DFT results

B₄AlNP₄ in R3m
functional: PBEsol
lattice parameter a: 3.183 Å
unit-cell edge length c: 39.40 Å
density ρ: 2.999 g/cc
⟨dNN⟩: 1.878 Å

ZrHfMg₄O₈ in C2/m
functional: MACE-MPA-0 (machine-learned potential)
compression modulus: 142 GPa

RhSi in P2₁/c
functional: PET-OMAD-S (machine-learned potential)
cell volume per atom: 13.0 Å³ per atom
measured: volume = 13.04 Å³/atom (diffraction)

MoWS₃Se, two-dimensional (2D) nanosheet
functional: PBEsol
remark: doubtful
VBM depth below vacuum: 5.86 eV

YSc3InN5 in R3m, +3.6% biaxial strain in the (0001) plane
functional: r2SCAN
calculated band gap: 0.88 eV

Pt₂Ti₂GeSi in Pmn2₁
functional: LDA
remark: doubtful: the average over energy may be far from the value at the Fermi level itself, and can even change the other way
DOS within ~0.4 eV of EF: 0.491 states/eV per atom

Ru₂Sc in P6₃/mmc, +2.25% biaxial strain in the (10-10) plane, other dimensions held
functional: PET-OMat-S (machine-learned potential)
E(ε) − E(0): 19.20 meV per atom
average in-plane stress (σxx + σyy)/2 (tensile > 0): 7.860 GPa

AuCuBrI in Pmm2, on the lattice of CuAuClI
functional: PBE+U
calculated min. direct gap: 0.299 eV

rock-salt ZrN in Fm-3m
functional: PBEsol
cell volume per atom: 11.8 Å³ per atom
measured: volume = 11.99 Å³/atom (diffraction)

AgCrP2Se6, sheet, +2.4% uniaxial strain in its plane, at right angles to a shortest lattice vector
functional: PBEsol
⟨dNN⟩: 2.308 Å
thickness t measured between outermost atomic centres: 3.347 Å
d_min(Cr–first shell): 2.516 Å
distance from chromium to the furthest atom in its first coordination sphere: 2.530 Å
resulting in-plane strain in the transverse direction: -1.001 %

Li₂O in Fm-3m, +2% biaxial strain in the (111) plane
functional: HSE06@PBE
calculated min. direct gap: 6.905 eV

zinc blende Si₀.₅Ge₀.₅, at 4 GPa
functional: HSEsol
calculated band gap: 0.99 eV
measured: Si0.5Ge0.5 (alloy, amorphous): optical gap = 1.43 eV (film, hydrogenated a-Si,Ge:H, about 50 at.% Ge, magnetron sputtered, Tauc plot)